MgZrOs₂C₄ (space group P4mm), +1% (110) biaxial strain by PBE → volume 12.4 Å³ per atom
CsSnClIBr (space group P4/mmm), [100] axis strained uniaxially by +1.2% by PBE → volume 42.8 Å³ per atom
Mo7W (space group Im-3m) by MACE-MPA-0 (machine-learned potential) → volume 15.7 Å³ per atom
ordered Ta₀.₅Nb₁.₅AsBi (space group Pmm2) by PBEsol → volume 19.8 Å³ per atom
Ti₂Hf₃Nb₂C₇ (space group Imm2), -0.75% (001) biaxial strain by PBEsol → volume 11.1 Å³ per atom
ZrSi₄Ge₅ (space group Imm2) by SevenNet-0 (machine-learned potential) → volume 23.1 Å³ per atom
NiZnPb₂ (space group P3̄m1) by PET-OMat-S (machine-learned potential) → volume 22.0 Å³ per atom
Mg8S4Se3Te (space group P3m1) by r²SCAN → volume 25.1 Å³ per atom
ordered W₀.₅Mo₀.₅O₂ (space group Cm), under an applied pressure of 4.5 GPa by PBE+D3(BJ) → volume 10.8 Å³ per atom
fluorite-type CoSi2 (space group Fm-3m) by GFN1-xTB (tight binding) → volume 13.7 Å³ per atom [measured: volume = 12.87 Å³/atom (diffraction)]
MoNi₂Cu (space group Fm3̄m) by PBEsol → volume 11.9 Å³ per atom
ordered ZnGe₀.₅Si₀.₅N₂ (space group Pc) by PET-MAD-S 1.6 (machine-learned potential) → volume 10.8 Å³ per atom
Ga₂AlP₂Sb (space group Imm2) by PBEsol → volume 22.8 Å³ per atom
ordered InAl₀.₅Ga₀.₅O₃ (space group Imm2) by PBEsol → volume 15.8 Å³ per atom
ordered InP₀.₅As₀.₅ (space group P4̄m2) by PET-OMAD-S (machine-learned potential) → volume 26.8 Å³ per atom
SrSnHf₂O₆ (space group P4/mmm), under an applied pressure of 2 GPa by rSCAN → volume 13.7 Å³ per atom